Computed values

| crystal | symmetry | system | measured | theory | V/N [Å3/atom] |
|---|---|---|---|---|---|
| Cs2MnCl4F2 | I4/mmm | - | - | r2SCAN+rVV10 | 26.2 |
| Ac2NiCoO6 | I4/m | - | - | r2SCAN+U | 12.2 |
| SrCaRu4As4 | P4/mmm | - | - | DFT (r2SCAN) | 19.0 |
| potassium hexachlorohafnate (K2HfCl6) | R-3 | - | - | DFT (r2SCAN) | 28.4 |
| LaMgBeH7 | P1 | - | - | DFT (r2SCAN) | 10.2 |
| In2WO6 | P42/mnm | - | - | DFT (r2SCAN) | 12.3 |
| Rb2TcOF4 | P4/mmm | - | - | DFT (r2SCAN) | 18.9 |
| RbLa3O4F2 | P-3m1 | - | - | hybrid DFT (HSE06) | 18.0 |
| La2Ru3Rh | R-3m | - | - | DFT-PBEsol | 18.3 |
| Ni5Ga3 | Pbam | spin-unpolarized | Ni5Ga3 (Cmmm): volume 11.92 Å³/atom (diffraction) | DFT (r2SCAN) | 11.5 |
| silica sodalite (silicon dioxide) | - | - | SiO2 (P3121): volume 12.56 Å³/atom (diffraction) | DFT-PBE | 20.3 |
| Y2Rh3Si2 | C2/m | - | - | DFT (r2SCAN) | 17.6 |
| CmIrAl | Pnma | - | - | DFT (r2SCAN) | 19.6 |
| La2CuTiO6 | P4/mmm | - | - | r2SCAN+U | 12.1 |
| MgCuAs | Pmm2 | - | MgCuAs (P4/nmm): volume 16.31 Å³/atom (diffraction) | DFT (r2SCAN) | 17.6 |
| NaHgOBr | Pmma | - | - | DFT-PBE | 24.9 |
| SmInSn2 | P4/mmm | - | - | DFT-PBEsol | 25.1 |
| GeP | P4/mmm | - | GeP (C2/m): volume 20.75 Å³/atom (90 K, diffraction) | r2SCAN+rVV10 | 17.7 |
| potassium pentafluoroantimonate(III) (K2SbF5) | Cmcm | - | volume 17.31 Å³/atom (diffraction) | DFT-PBE | 19.2 |
| LiV2O5 | P21/m | - | LiV2O5 (Cmcm): volume 12.53 Å³/atom (diffraction) | r2SCAN+U | 13.2 |
| FeMo2O7 | P21/c | - | - | r2SCAN+U | 18.7 |
| Ag2ZnSe2 | P21 | - | - | r2SCAN+rVV10 | 21.1 |
| Cr2NbN3 | Immm | - | - | DFT (r2SCAN) | 9.6 |
| AgTcCl6 | Pc | - | - | r2SCAN+rVV10 | 23.9 |